Calculated properties

MgSSnTe (space group P4/mmm), external pressure of 0.5 GPa by PBE -> density of states within about 0.2 eV of the Fermi level 0.097 states/eV per atom
Al4AsP3 (space group P-4m2) by PET-OMat-S+D3(BJ) (machine-learned potential) -> volume 20.9 Å³/atom
lithium germanide Li9Ge4 (space group P63/mmc), uniaxially strained by -2.4% along [0001] by PBE -> mean transverse strain -0.082 %
GaSe, sheet, +1.6% biaxial strain in its plane by PBEsol -> calculated band gap 1.73 eV
MoSe2Te2W (space group P-6m2) by PBE -> electron effective mass 0.69 m_e
silver indium sulfide AgInS2 (space group I-42d), same cell size and shape as AgInSe2 by HSE06 -> calculated smallest direct gap 1.254 eV [measured: unstrained AgInS2 (chalcopyrite, I-42d): band gap 1.9 eV (direct, at unspecified low temperature, electroreflectance)]
W2Se3S, sheet, +1% biaxial strain in its plane by PBE -> mean distance to the nearest neighbour 2.487 Å, height between the outermost atoms 3.425 Å, shortest distance from W to its first shell of neighbours 2.421 Å, longest distance from W to its first shell of neighbours 2.561 Å
titanium niobium nitride Ti4NbN5 (space group R-3m) by MACE-MPA-0 (machine-learned potential) -> formation energy -1.63 eV/atom
ScTaP2 (space group P-3m1), +2% biaxial strain in the (0001) plane by PBE -> density of states within about 0.2 eV of the Fermi level 0.329 states/eV per atom
CaHCl, sheet by r2SCAN+D3(BJ)-ATM+SOC -> electron affinity 2.32 eV
C2SiZr (space group P3m1), same cell size and shape as TiSiC2 by PBEsol -> mean distance to the nearest neighbour 1.903 Å, mean distance from the Zr site to its 4 nearest neighbours 2.057 Å
lithium rhodium scandium oxide Li2RhScO4 (space group P-3m1) by LAK -> calculated smallest direct gap 1.897 eV
indium gallium nitride InGa3N4 (space group Pm) by GW (G₀W₀@PBE) -> calculated band gap 1.55 eV [measured: In0.25Ga0.75N (alloy, wurtzite, P63mc): band gap 2.71 eV (film, spectroscopic ellipsometry)]
AsTe (space group Fm-3m), uniaxially strained by +0.8% along [111] by PBEsol -> volume 25.0 Å³/atom
CsSe2O6 (space group Fd-3m) by r2SCAN+D4 -> density of states within about 0.4 eV of the Fermi level 0.061 states/eV per atom, shear modulus (Hill average) 96.14 GPa, Young's modulus (Hill average) 233.4 GPa, elastic constant C11 261.3 GPa, elastic constant C12 72.41 GPa, elastic constant C13 74.69 GPa
AgPd2AuIn2 (space group P3m1) by MACE-MPA-0 (machine-learned potential) -> formation energy -0.32 eV/atom
Cu2PdSn intermetallic (space group Fm-3m) by r²SCAN (remark: doubtful) -> volume 14.7 Å³/atom
zirconium tungsten molybdenum sulfide Zr2WMoS8 (space group P3m1) by GFN1-xTB (tight binding) (remark: doubtful: it relaxed to a cell whose proportions differ from the given one's by over 8%) -> calculated band gap 0.11 eV
lead iron bismuth oxide Pb2FeBiO6 (space group P4/mmm) by RPBE (remark: doubtful) -> density of states within about 0.2 eV of the Fermi level 0.203 states/eV per atom, spin polarisation near the Fermi level -16.37 %
Hg5SSe4 (space group R3m), uniaxially strained by +1% along [0001] by Stillinger-Weber (force field) -> energy relative to the unstrained cell 0.536 meV/atom, uniaxial stress, positive in tension 0.628 GPa
bismuth indium nickel oxide BiInNi2O6 (space group R3) by PET-OMat-S (machine-learned potential) (remark: without LO-TO splitting) -> highest zone-center phonon 576 cm-1
ferroelectric orthorhombic HfO2, +2% strain along the [100] axis, no transverse cell relaxation by HSE06@PBE -> calculated smallest direct gap 6.523 eV [measured: unstrained HfO2 (monoclinic, P21/c): smallest direct gap 5.61 eV (powder, 300 K, diffuse reflectance)]
Ti2AlCu intermetallic (space group P4/mmm) by EAM (force field) -> shear modulus (Hill average) 27.79 GPa, Young's modulus (Hill average) 75.33 GPa, elastic constant C11 126.3 GPa, elastic constant C12 52.56 GPa, elastic constant C13 81.96 GPa, elastic constant C33 96.16 GPa
tantalum carbide Ta8C5 (space group R-3m) by SevenNet-l3i5 (machine-learned potential) -> lowest optical phonon at the zone centre (negative if imaginary) 104.3 cm⁻¹